{"formula": "RuGeO4(010) surface", "sg": "Cmmm, orthorhombic", "case": "9.5 Å thick film", "xc": "DFT (PBEsol)", "density of states within about 0.2 eV of the Fermi level [states/eV per atom]": 0.589}
{"formula": "C", "case": "N substituting for C in a sheet, 3.12% N", "xc": "HSEsol", "remark": "doubtful", "net spin moment of the cell [μB]": 0.500, "largest spin moment on one atom [μB]": 0.046}
{"formula": "ordered Mg0.25Cd0.5Zn0.25O", "sg": "P3m1, trigonal", "case": "lanthanum at the magnesium position, 1-in-4 replacement", "xc": "DFT (PBEsol)", "lattice constant a [Å]": 3.459, "lattice constant c [Å]": 11.26, "mean distance from the doped site to its 4 nearest neighbours [Å]": 2.261, "change in volume per atom [%]": 4.305}
{"formula": "BiMn2SbO6", "sg": "R3, rhombohedral", "xc": "DFT (PBEsol)", "lattice constant a [Å]": 5.519, "lattice constant c [Å]": 13.72}
{"formula": "SnPtS2Te2", "sg": "Cm", "case": "neutral Sn-on-Te antisite (site 1 of 3), 24-atom cell", "xc": "DFT (PBEsol)", "mean outward shift of the defect site's first shell of neighbours [Å]": -0.015, "largest shift of a host atom [Å]": 0.337}
{"formula": "HfZrSe2Te2", "sg": "Pm", "case": "sheet, 2 layers", "xc": "optB88-vdW", "density of states within about 0.2 eV of the Fermi level [states/eV per atom]": 0.143}
{"formula": "orthorhombic germanium monosulfide", "sg": "Pnma, orthorhombic", "case": "2D form, 2-layer-thick film", "xc": "rev-vdW-DF2", "cleavage energy [J/m2]": 0.52}
{"formula": "Ta2NbSi9C12", "sg": "P31m, trigonal", "xc": "revPBE", "remark": "doubtful: it includes the strain energy of another functional's geometry", "energy of mixing from TaSi3C4 and NbSi3C4 in the P3m1 structure [meV/atom]": 0.145}
{"formula": "Ga4LuIn3O12", "sg": "R3", "xc": "DFT (r2SCAN)", "remark": "doubtful: it includes the strain energy of another functional's geometry", "energy of formation [eV/atom]": -2.08}
{"formula": "ordered Mg0.25Zn0.75O", "sg": "Pm, monoclinic", "xc": "HSE06@PBE", "calculated band gap [eV]": 2.94, "measured": "Mg0.25Zn0.75O (alloy, P63mc): band gap 3.83 eV (film, optical absorption)"}
{"formula": "TeSe5", "sg": "P1, triclinic", "case": "neutral selenium self-interstitial, Te-rich case, periodic cell with 30 atoms", "xc": "PET-OMat-S (machine-learned potential)", "defect formation energy [eV]": 0.63}
{"formula": "Zr2CoNiSi4", "sg": "Pm", "xc": "DFT (r2SCAN)", "density of states within about 0.4 eV of the Fermi level [states/eV per atom]": 0.359}
{"formula": "Li2AuCd", "sg": "Fm-3m, cubic", "case": "neutral cadmium vacancy defect, 32-atom supercell, referenced to the pure elements", "xc": "PET-OMat-S (machine-learned potential)", "defect formation energy [eV]": 0.48}
{"formula": "ordered Hf0.5Zr0.5TaNbVC4", "sg": "R3m, rhombohedral", "xc": "DFT (PBEsol)", "remark": "doubtful: the cell and its end members may not have kept one structure", "energy of mixing from ZrTaNbVC4 and HfTaNbVC4 in the R3m structure [meV/atom]": 0.113}
{"formula": "PtNiGeSi(100) surface", "sg": "Pmn21, orthorhombic", "case": "7.0 Å thick film", "xc": "RPBE", "remark": "doubtful: it includes the strain energy of another functional's geometry", "surface energy [J/m2]": 1.34}
{"formula": "ordered W0.5Mo0.5Se0.25Te1.75", "sg": "Pm, monoclinic", "xc": "DFT (PBE)", "remark": "doubtful: it includes the strain energy of another functional's geometry", "energy of formation [eV/atom]": -0.18}
{"formula": "α-gallium(III) oxide", "xc": "DFT (r2SCAN)", "calculated band gap [eV]": 3.41, "measured": "band gap 5.1 eV (α, corundum)"}
{"formula": "GeSi2N4", "sg": "Pm, monoclinic", "case": "neutral germanium vacancy defect (site 1 of 2), supercell of 28 atoms", "xc": "B3LYP", "calculated widest gap near the Fermi level [eV]": 2.819, "calculated gap between filled and empty levels [eV]": 0.551, "net spin moment of the cell [μB]": 4, "largest spin moment on one atom [μB]": 0.794}
{"formula": "Li2Nb2N3F3", "sg": "C2", "xc": "DFT (LDA)", "remark": "doubtful", "hole mass (harmonic mean over directions) [m_e]": 1.093}
{"formula": "Mn2Fe2Co", "sg": "C2/m, monoclinic", "xc": "DFT (PBEsol)", "density of states within about 0.2 eV of the Fermi level [states/eV per atom]": 1.368, "spin polarisation near the Fermi level [%]": 15.23, "largest spin moment on one atom [μB]": 2.189}
{"formula": "YScN2(110) surface", "sg": "P4/mmm, tetragonal", "case": "9.4 Å thick film", "xc": "DFT (LDA)", "remark": "doubtful: it includes the strain energy of another functional's geometry", "surface energy [J/m2]": 1.23}
{"formula": "ScGa3O6", "sg": "R3, rhombohedral", "xc": "DFT (PBEsol)", "longitudinal speed of sound in a polycrystal [km/s]": 7.462, "transverse speed of sound in a polycrystal [km/s]": 3.854, "elastic Debye temperature [K]": 592.3}
{"formula": "Ti2CoAl3", "sg": "P4mm", "case": "(110) surface, 4.1 Å film", "xc": "DFT (PBE)", "density of states within about 0.2 eV of the Fermi level [states/eV per atom]": 1.155}
{"formula": "In2GaAs3(100) surface", "sg": "Imm2, orthorhombic", "case": "6.3 Å thick film", "xc": "DFT (PBEsol)", "electron affinity [eV]": 4.62}
{"formula": "chalcopyrite copper gallium diselenide(110) surface", "case": "3.9 Å thick film", "xc": "DFT (r2SCAN)", "electron affinity [eV]": 3.61, "measured": "CuGaSe2 (I-42d): electron affinity 4 eV"}
{"formula": "ordered GaP0.5Sb0.5(11-20) surface", "sg": "P3m1, trigonal", "case": "8.1 Å thick film", "xc": "DFT (LDA)", "ionization energy [eV]": 5.16}
{"formula": "SiP2 (silicon diphosphide)", "sg": "Pbam, orthorhombic", "case": "2D form, number of layers: 1", "xc": "r2SCAN+D3(BJ)", "electron affinity [eV]": 4.07}
{"formula": "titanium dioxide(B)", "sg": "C2/m, monoclinic", "case": "(001) face, 12.7 Å thick film", "xc": "DFT (LDA)", "calculated smallest direct gap [eV]": 2.689, "measured": "bulk TiO2 (anatase, I41/amd): smallest direct gap 3.5 eV"}
{"formula": "ordered TiPtSi0.25Ge0.75", "sg": "P-43m, cubic", "xc": "DFT (PBEsol)", "hole mass (harmonic mean over directions) [m_e]": 0.672, "shear modulus (Hill average) [GPa]": 66.69, "Young's modulus (Hill average) [GPa]": 177.0, "highest zone-centre vibration of the computed cell [cm⁻¹]": 339.0, "energy of mixing from TiPtGe and TiPtSi in the F-43m structure [meV/atom]": -1.104, "Poisson's ratio (Hill average)": 0.327}
{"formula": "BaLiAgGeSe4", "sg": "I-4, tetragonal", "xc": "DFT (PBEsol)", "remark": "doubtful", "mean electronic relative permittivity": 7.197, "long-wavelength refractive index (mean over directions)": 2.683}
{"formula": "alpha-cristobalite silica(100) surface", "case": "5.1 Å thick film", "xc": "optB86b-vdW", "remark": "doubtful: it includes the strain energy of another functional's geometry", "surface energy [J/m2]": 0.78, "measured": "SiO2 (amorphous): mean surface energy 0.27 J/m² (surface enthalpy)"}
{"formula": "Sb4Se2STe3", "sg": "C2/m", "xc": "DFT (PBE)", "energy of mixing from Sb4Se3Te3 and Sb4S3Te3 in the P-1 structure [meV/atom]": -2.174}